Calculated properties

compound & space group & case & theory & remark & result & lab value \\
\hline
CoCl2 & - & free-standing 2D crystal, +4% uniaxial strain along the shortest lattice vector & DFT-PBE & - & maximum site-projected spin moment 2.469 Bohr magnetons; strain energy per atom 4.380 meV/atom; uniaxial stress (tension positive) 1.128 N/m & - \\
ordered MnNi2In0.5Ga0.5 & R-3m & - & DFT-PBEsol & - & formation energy per atom -0.18 eV atom⁻¹ & - \\
ReMoS2Te2 & P3m1 & biaxially strained by +1.6% in the (0001) plane, cell otherwise fixed & PBE+D3(BJ) & - & near-Fermi-level density of states (DOS, window half-width ≈ 0.2 eV) 0.478 states/eV per atom; strain energy per atom 5.381 meV/atom; average in-plane stress (σ_xx + σ_yy)/2 (tensile > 0) 2.673 GPa & - \\
ordered Zr1.5Ti1.5CN2 & Cm & uniaxial strain ∥ [010]: +2% & DFT-r2SCAN & - & maximum first-shell C–neighbour separation r_max 2.314 Å; average Poisson strain -0.437 % & - \\
Ti4MoN5 & R-3m & +2% equibiaxial strain in (0001) & DFT-PBE & - & near-Fermi-level density of states (DOS, window half-width ≈ 0.2 eV) 0.493 states/eV per atom; average in-plane stress (σ_xx + σ_yy)/2 (tensile > 0) 9.318 GPa & - \\
L12 TiZn3 & Pm-3m & - & DFT-PBE & - & V/N 15.0 Å³/atom & volume = 15.20 Å³/atom (diffraction) \\
TiWTaC3 & C2/m & - & DFT-r2SCAN & - & near-Fermi-level density of states (DOS, window half-width ≈ 0.4 eV) 0.338 states/eV per atom & - \\
Ta2O5 & Cmmm & - & HSE06@PBE & - & theoretical electronic band gap 3.98 eV & Ta2O5 (Amm2): band gap = 4.0 eV (powder, diffuse reflectance) \\
Mn3CuZn4 & Cmmm & - & WC & - & net magnetic moment μ 1.06 μB/atom & - \\
ScHfCr4 & P-3m1 & - & DFT-PBE & - & maximum site-projected spin moment 0.000 Bohr magnetons & - \\
ordered Sn0.25Ge0.75 & P-4m2 & - & DFT-PBE & doubtful & near-Fermi-level density of states (DOS, window half-width ≈ 0.2 eV) 0.050 states/eV per atom & - \\
Pb2SnTiO6 & R3m & - & DFT-r2SCAN & - & orientationally averaged effective hole mass (harmonic average) 0.774 m₀ & - \\
zinc-blende GeC & - & -1.5% equibiaxial strain in (110) & DFT (LDA) & - & orientationally averaged effective hole mass (harmonic average) 0.359 m₀; strain energy per atom 9.027 meV/atom; average in-plane stress (σ_xx + σ_yy)/2 (tensile > 0) -7.678 GPa & - \\
K3Ta2NbO9 & P4/mmm & - & DFT-PBEsol & - & wavenumber of the lowest-lying optical phonon at the Brillouin zone centre (negative if imaginary) -167.3 1/cm; average ε_∞ 5.855 & - \\
V2ZrTi2N5 & Cm & - & DFT-r2SCAN & - & near-Fermi-level density of states (DOS, window half-width ≈ 0.2 eV) 0.605 states/eV per atom & - \\
Al2PSb & R3m & - & PET-OMat-S (machine-learned potential) & without LO-TO splitting & maximum zone-center phonon frequency (no LO-TO splitting) 405 1/cm & - \\
V2ZrSnH2 & Pmm2 & - & PET-OMat-S (machine-learned potential) & doubtful & Voigt–Reuss–Hill shear modulus 53.22 GPa; E_Hill 140.7 GPa; Poisson's ratio from the Hill-averaged bulk and shear moduli 0.322; polycrystalline P-wave velocity 5.396 km s⁻¹; polycrystalline transverse sound velocity 2.768 km s⁻¹; θ_D^el 397.7 K & - \\
ordered Ge0.25Si0.75 & C2 & - & DFT-PBEsol & - & shortest Ge–neighbor distance in the first coordination shell 2.385 Å; maximum first-shell Ge–neighbour separation r_max 2.469 Å & - \\
CsLiZnF4 & P4/mmm & - & r2SCAN+rVV10 & - & orientationally averaged effective hole mass (harmonic average) 1.647 m₀ & - \\
ordered Ga0.5Al0.5As0.5Sb0.5 & P3m1 & - & DFT-PBE & - & θ_D^el 297.7 K & - \\
Pb2BiVO6 & P4/mmm & - & DFT-PBE & not the ground state & density of states at the Fermi level 0.089 states/eV per atom; spin polarization near the Fermi level 40.10 %; maximum site-projected spin moment 1.083 Bohr magnetons & - \\
ZnTiMoO6 & Cm & - & MACE-MPA-0 (machine-learned potential) & - & wavenumber of the lowest-lying optical phonon at the Brillouin zone centre (negative if imaginary) 51.86 1/cm & - \\
ordered Ta0.5Nb0.5Ru & P4/mmm & +1.6% equibiaxial strain in (001) & DFT-PBEsol & - & strain along the (001) plane normal -1.828 % & - \\
PbBr2 & - & free-standing 2D crystal, in-plane strain: +4.8%, biaxial & HSE06@PBE & - & VBM depth below vacuum 7.46 eV & - \\
ordered Ga0.5Al0.5N & P3m1 & -2.4% equibiaxial strain in (11-20) & DFT-PBE & - & static relative permittivity 9.4 & - \\
NbP & Fm-3m & - & DFT-r2SCAN & doubtful & Fermi-surface average of v_F 6.585 10⁵ m/s & - \\
Ta4Mo2RuCo & R-3m & +1% equibiaxial strain in (0001) & DFT-PBEsol & - & near-Fermi-level density of states (DOS, window half-width ≈ 0.2 eV) 0.468 states/eV per atom; spin polarization near the Fermi level 43.40 %; maximum site-projected spin moment 1.038 Bohr magnetons; strain energy per atom 3.574 meV/atom; average in-plane stress (σ_xx + σ_yy)/2 (tensile > 0) 3.936 GPa & - \\
ZrGeSi2O8 & C2 & -4.5% equibiaxial strain in (100) & DFT-PBEsol & - & V/N 15.3 Å³/atom & - \\
Na2Al2SiSb & P4mm & - & DFT-PBE & doubtful & near-Fermi-level density of states (DOS, window half-width ≈ 0.2 eV) 0.300 states/eV per atom & - \\
ordered Mg0.375Zn0.625O & Amm2 & - & MACE-MPA-0 (machine-learned potential) & - & V/N 12.3 Å³/atom & - \\
Cd2SSe & P4/mmm & -0.8% uniaxial strain along [001] & DFT-PBEsol & without LO-TO splitting & maximum zone-center phonon frequency (no LO-TO splitting) 210 1/cm & - \\
HfSiC2 & P3m1 & - & DFT-PBE & - & wavenumber of the lowest-lying optical phonon at the Brillouin zone centre (negative if imaginary) 13.86 1/cm & - \\